Zn3Cd2MnO6 (space group P3m1); PET-OMat-S (machine-learned potential); modulus of rigidity (Hill average): 31.21 GPa; aggregate Young's modulus Y (VRH): 85.29 GPa; single-crystal elastic constant C11: 144.4 GPa; single-crystal elastic constant C12: 81.75 GPa; single-crystal elastic constant C13: 83.19 GPa; single-crystal elastic constant C33: 177.6 GPa
ordered Mg0.5Cd0.5S (space group I-42d); GGA-PBEsol; modulus of rigidity (Hill average): 17.70 GPa; aggregate Young's modulus Y (VRH): 48.30 GPa; single-crystal elastic constant C11: 71.75 GPa; single-crystal elastic constant C12: 52.74 GPa; single-crystal elastic constant C13: 52.92 GPa
NiPtCu (space group P3m1); PET-OMat-S (machine-learned potential); modulus of rigidity (Hill average): 79.44 GPa; aggregate Young's modulus Y (VRH): 209.4 GPa; single-crystal elastic constant C11: 338.5 GPa; single-crystal elastic constant C12: 138.4 GPa; single-crystal elastic constant C13: 117.0 GPa; single-crystal elastic constant C33: 309.7 GPa
NiIrV2Si2 (space group R3m); PET-OMat-S (machine-learned potential); modulus of rigidity (Hill average): 78.26 GPa; aggregate Young's modulus Y (VRH): 204.4 GPa; single-crystal elastic constant C11: 287.4 GPa; single-crystal elastic constant C12: 124.6 GPa; single-crystal elastic constant C13: 112.1 GPa; single-crystal elastic constant C33: 304.7 GPa
L12 Ag3Mg (space group Pm-3m); TPSS; modulus of rigidity (Hill average): 33.68 GPa; aggregate Young's modulus Y (VRH): 89.78 GPa; single-crystal elastic constant C11: 112.4 GPa; single-crystal elastic constant C12: 78.10 GPa; single-crystal elastic constant C44: 52.79 GPa
ordered Ga0.5Al0.5P0.5Sb0.5 (space group Pmm2), keeping the GaAlAsSb lattice; GGA-PBE; modulus of rigidity (Hill average): 34.27 GPa; aggregate Young's modulus Y (VRH): 81.68 GPa
marcasite-type ruthenium diantimonide; GGA-PBE; modulus of rigidity (Hill average): 77.84 GPa; aggregate Young's modulus Y (VRH): 190.8 GPa; polycrystalline Poisson's ratio ν (Hill average): 0.226; longitudinal sound velocity vl (polycrystalline): 5.021 km/s; isotropic aggregate VS: 2.988 km/s; elastic-constant Debye temperature TD: 352.1 K; vs experiment: Debye temperature 359 K (single crystal, calorimetric, specific heat)
Ta2TiN3 (space group P-6); PET-OMat-S (machine-learned potential); modulus of rigidity (Hill average): 159.7 GPa; aggregate Young's modulus Y (VRH): 398.0 GPa; single-crystal elastic constant C11: 455.2 GPa; single-crystal elastic constant C12: 180.2 GPa; single-crystal elastic constant C13: 125.8 GPa; single-crystal elastic constant C33: 581.2 GPa
trigonal Te (space group P3121); RPBE+D3; modulus of rigidity (Hill average): 16.74 GPa; aggregate Young's modulus Y (VRH): 40.34 GPa; single-crystal elastic constant C11: 34.26 GPa; single-crystal elastic constant C12: 6.68 GPa; single-crystal elastic constant C13: 19.67 GPa; single-crystal elastic constant C33: 65.09 GPa; vs experiment: shear modulus 15.4 GPa, Young's modulus 43 GPa (trigonal), C11 32.57 GPa (single crystal), C12 8.45 GPa (single crystal), C13 24.9 GPa (single crystal), C33 72 GPa
hexagonal tantalum disilicide; PET-OMAD-S (machine-learned potential); modulus of rigidity (Hill average): 127.2 GPa; aggregate Young's modulus Y (VRH): 308.5 GPa; single-crystal elastic constant C11: 338.7 GPa; single-crystal elastic constant C12: 71.07 GPa; single-crystal elastic constant C13: 102.8 GPa; single-crystal elastic constant C33: 391.0 GPa; vs experiment: shear modulus 151 GPa (295 K, resonant ultrasound spectroscopy), Young's modulus 359 GPa (295 K, resonant ultrasound spectroscopy), C11 375.3 GPa (resonant ultrasound spectroscopy), C12 78.4 GPa (resonant ultrasound spectroscopy), C13 90.1 GPa (resonant ultrasound spectroscopy), C33 476.7 GPa (at room temperature, by resonant ultrasound spectroscopy)
PbTe2O5 (space group P2_1/c); MACE-MPA-0 (machine-learned potential); modulus of rigidity (Hill average): 10.63 GPa; aggregate Young's modulus Y (VRH): 26.23 GPa; polycrystalline Poisson's ratio ν (Hill average): 0.233; longitudinal sound velocity vl (polycrystalline): 2.308 km/s; isotropic aggregate VS: 1.361 km/s; elastic-constant Debye temperature TD: 166.5 K
CdCuGa4O8 (space group F-43m); MACE-MPA-0 (machine-learned potential); modulus of rigidity (Hill average): 49.79 GPa; aggregate Young's modulus Y (VRH): 134.2 GPa; single-crystal elastic constant C11: 185.9 GPa; single-crystal elastic constant C12: 126.8 GPa; single-crystal elastic constant C44: 70.61 GPa; polycrystalline Poisson's ratio ν (Hill average): 0.347
Ta2YLuO8 (space group P2); SevenNet-l3i5 (machine-learned potential); modulus of rigidity (Hill average): 46.61 GPa; aggregate Young's modulus Y (VRH): 116.5 GPa; polycrystalline Poisson's ratio ν (Hill average): 0.250; longitudinal sound velocity vl (polycrystalline): 4.118 km/s; isotropic aggregate VS: 2.377 km/s; elastic-constant Debye temperature TD: 337.3 K
GaNi4CuSe8 (space group F-43m); MACE-MPA-0 (machine-learned potential); modulus of rigidity (Hill average): 26.95 GPa; aggregate Young's modulus Y (VRH): 71.96 GPa; single-crystal elastic constant C11: 98.08 GPa; single-crystal elastic constant C12: 60.22 GPa; single-crystal elastic constant C44: 34.14 GPa; polycrystalline Poisson's ratio ν (Hill average): 0.335
Zn2Ag2Sr (space group I4/mmm); PET-OMAD-S (machine-learned potential); modulus of rigidity (Hill average): 15.10 GPa; aggregate Young's modulus Y (VRH): 41.69 GPa; single-crystal elastic constant C11: 87.15 GPa; single-crystal elastic constant C12: 27.97 GPa; single-crystal elastic constant C13: 57.36 GPa; single-crystal elastic constant C33: 72.47 GPa
ThIrCd (space group P-62m); MACE-MPA-0 (machine-learned potential); modulus of rigidity (Hill average): 28.99 GPa; aggregate Young's modulus Y (VRH): 80.23 GPa; single-crystal elastic constant C11: 142.1 GPa; single-crystal elastic constant C12: 97.34 GPa; single-crystal elastic constant C13: 101.3 GPa; single-crystal elastic constant C33: 151.9 GPa
CdPb4SeTe4 (space group R3m); PET-OMat-S (machine-learned potential); modulus of rigidity (Hill average): 9.59 GPa; aggregate Young's modulus Y (VRH): 26.48 GPa; single-crystal elastic constant C11: 50.35 GPa; single-crystal elastic constant C12: 38.01 GPa; single-crystal elastic constant C13: 30.42 GPa; single-crystal elastic constant C33: 40.36 GPa
NbTa2Rb3O9 (space group P-3m1); SevenNet-l3i5 (machine-learned potential); modulus of rigidity (Hill average): 112.8 GPa; aggregate Young's modulus Y (VRH): 279.7 GPa; single-crystal elastic constant C11: 322.0 GPa; single-crystal elastic constant C12: 97.62 GPa; single-crystal elastic constant C13: 117.1 GPa; single-crystal elastic constant C33: 302.5 GPa
GaInYAs3 (space group C2/m); PET-OMat-S (machine-learned potential); modulus of rigidity (Hill average): 20.96 GPa; aggregate Young's modulus Y (VRH): 56.29 GPa; polycrystalline Poisson's ratio ν (Hill average): 0.343; longitudinal sound velocity vl (polycrystalline): 3.833 km/s; isotropic aggregate VS: 1.876 km/s; elastic-constant Debye temperature TD: 220.1 K
GaIn2As3 (space group Imm2); PET-OMat-S (machine-learned potential); modulus of rigidity (Hill average): 27.57 GPa; aggregate Young's modulus Y (VRH): 70.42 GPa; polycrystalline Poisson's ratio ν (Hill average): 0.277; empirical Vickers hardness estimate: 4.163 GPa; longitudinal sound velocity vl (polycrystalline): 4.126 km/s; isotropic aggregate VS: 2.291 km/s
ordered Mg0.5Cd0.5In2Se4 (space group F-43m); PET-OMAD-S (machine-learned potential); modulus of rigidity (Hill average): 10.82 GPa; aggregate Young's modulus Y (VRH): 30.51 GPa; single-crystal elastic constant C11: 67.69 GPa; single-crystal elastic constant C12: 50.77 GPa; single-crystal elastic constant C44: 12.76 GPa; polycrystalline Poisson's ratio ν (Hill average): 0.410
Co2Fe3 (space group I4/mmm); PET-OMat-S (machine-learned potential); modulus of rigidity (Hill average): 86.88 GPa; aggregate Young's modulus Y (VRH): 224.0 GPa; single-crystal elastic constant C11: 251.3 GPa; single-crystal elastic constant C12: 144.1 GPa; single-crystal elastic constant C13: 139.2 GPa; single-crystal elastic constant C33: 244.8 GPa
Al2PAs (space group F-43m); GFN1-xTB (tight binding); modulus of rigidity (Hill average): 33.35 GPa; aggregate Young's modulus Y (VRH): 86.15 GPa; largest normal-mode wavenumber at the simulation cell's Brillouin-zone center: 388.3 1/cm; total energy with respect to the R3m-ordered phase: 0.215 meV/atom
wurtzite cadmium telluride; Stillinger-Weber (force field); modulus of rigidity (Hill average): 19.94 GPa; aggregate Young's modulus Y (VRH): 51.75 GPa; single-crystal elastic constant C11: 70.57 GPa; single-crystal elastic constant C12: 30.33 GPa; single-crystal elastic constant C13: 26.96 GPa; single-crystal elastic constant C33: 73.86 GPa; vs experiment: CdTe (F-43m): shear modulus 13.9 GPa (polycrystal); CdTe (zincblende, F-43m): Young's modulus 37 GPa
BaSe (barium selenide) (space group P6_3/mmc), under a pressure of 0.5 GPa, starting symmetry P63/mmc; r²SCAN; modulus of rigidity (Hill average): 20.76 GPa; aggregate Young's modulus Y (VRH): 52.99 GPa; H − HB1: 72.51 meV/atom
rock-salt indium nitride; GGA-PBE; modulus of rigidity (Hill average): 95.46 GPa; aggregate Young's modulus Y (VRH): 239.0 GPa; single-crystal elastic constant C11: 252.0 GPa; single-crystal elastic constant C12: 114.6 GPa; single-crystal elastic constant C44: 119.0 GPa
WC-type tantalum nitride; CHGNet 0.3.0 (machine-learned potential); modulus of rigidity (Hill average): 78.47 GPa; aggregate Young's modulus Y (VRH): 217.7 GPa; single-crystal elastic constant C11: 372.9 GPa; single-crystal elastic constant C12: 243.5 GPa; single-crystal elastic constant C13: 290.9 GPa; single-crystal elastic constant C33: 641.1 GPa; vs experiment: TaN (ε, P-62m): Young's modulus 575.65 GPa (293 K)
PtSnS4 (space group P2/m); PET-OMat-S+D3(BJ) (machine-learned potential); modulus of rigidity (Hill average): 31.26 GPa; aggregate Young's modulus Y (VRH): 77.02 GPa; polycrystalline Poisson's ratio ν (Hill average): 0.232
3C-silicon carbide; RPBE; modulus of rigidity (Hill average): 190.1 GPa; aggregate Young's modulus Y (VRH): 438.5 GPa; single-crystal elastic constant C11: 387.6 GPa; single-crystal elastic constant C12: 122.5 GPa; single-crystal elastic constant C44: 242.1 GPa; vs experiment: shear modulus 168 GPa (β, single crystal, unrelaxed, resolved on {111}<110> slip system, from measured elastic constants), Young's modulus 440 GPa (3C), C11 390 GPa (cubic), C12 142 GPa (zinc blende (3C, beta), quoted earlier experiment), C44 256 GPa (β, single crystal, 298 K)
ZnCd2Br6 (space group P-3m1); PET-OMAD-S+D3(BJ) (machine-learned potential); modulus of rigidity (Hill average): 12.77 GPa; aggregate Young's modulus Y (VRH): 33.07 GPa; single-crystal elastic constant C11: 58.79 GPa; single-crystal elastic constant C12: 24.63 GPa; single-crystal elastic constant C13: 12.88 GPa; single-crystal elastic constant C33: 35.70 GPa
TlCl (thallium chloride) (space group Fm-3m); r²SCAN; modulus of rigidity (Hill average): 6.74 GPa; aggregate Young's modulus Y (VRH): 18.37 GPa; single-crystal elastic constant C11: 47.78 GPa; single-crystal elastic constant C12: 9.29 GPa; single-crystal elastic constant C44: 2.73 GPa; vs experiment: TlCl (Pm-3m): shear modulus 9.2 GPa, Young's modulus 25 GPa
TlCuSSe (space group Pmm2); PET-MAD-S 1.6 (machine-learned potential); modulus of rigidity (Hill average): 19.68 GPa; aggregate Young's modulus Y (VRH): 53.43 GPa; polycrystalline Poisson's ratio ν (Hill average): 0.357; longitudinal sound velocity vl (polycrystalline): 3.668 km/s; isotropic aggregate VS: 1.728 km/s; elastic-constant Debye temperature TD: 201.1 K